Calculated properties

Calculations on GeSi9C4 (Cm) (+1.5% biaxial strain in the (100) plane) with GFN1-xTB (tight binding) yield an atomic volume of 15.8 Å³ per atom. With rigid-ion Morse (force field), we obtain for forsterite (Mg2SiO4) (Pnma, #62) (under uniaxial strain of -1.5% in the [100] direction) an atomic volume of 10.5 Å³ per atom. Experimentally, unstrained Mg2SiO4 (Pnma) has a volume of 10.37 Å³/atom (295 K, diffraction). With PBEsol, we obtain for PbTiO2Te (I4mm, #107) an atomic volume of 17.2 Å³ per atom. With r²SCAN, we obtain for MgNiFe4O8 (R3m, #160) (-1.6% (0001) biaxial strain) (remark: not the ground state) an atomic volume of 10.5 Å³ per atom. With SevenNet-0 (machine-learned potential), we obtain for CoPtCu2 (Pmmm, #47) (remark: doubtful: it relaxed to a cell whose proportions differ from the given one's by over 8%) an atomic volume of 13.0 Å³ per atom. With PBEsol, we obtain for Lu2RhCoC2 (Pmmm, #47) (-0.75% (100) biaxial strain) an atomic volume of 14.2 Å³ per atom. With PBE+D3, we obtain for Li2Ca2Mg2O5 (P-3m1) an atomic volume of 10.7 Å³ per atom. With PBE, we obtain for ordered Hf0.5Zr0.5S2 (P-4m2, #115) an atomic volume of 20.6 Å³ per atom. Calculations on hcp Cu with rSCAN yield an atomic volume of 11.5 Å³ per atom. When Cu (Fm-3m) is measured, the volume is 11.50 Å³/atom (diffraction). With PW91, we obtain for SiO2 (Fd-3m) (-2% biaxial strain in the (110) plane) an atomic volume of 17.2 Å³ per atom. Experiment gives unstrained SiO2 (Fd-3m) a volume of 15.04 Å³/atom (diffraction). With r²SCAN, we obtain for Mn3C (Pnma, #62) an atomic volume of 8.9 Å³ per atom. Calculations on Ta4Ag (I4/mmm) with PBEsol yield an atomic volume of 17.5 Å³ per atom.